C6H10N4 (P21/c): theory against experiment

Volume. In the lab it is 7.84 Å³/atom (150 K, diffraction) and 8.27 Å³/atom (163 K, diffraction). Calculations give 7.49 Å³/atom with r²SCAN+rVV10.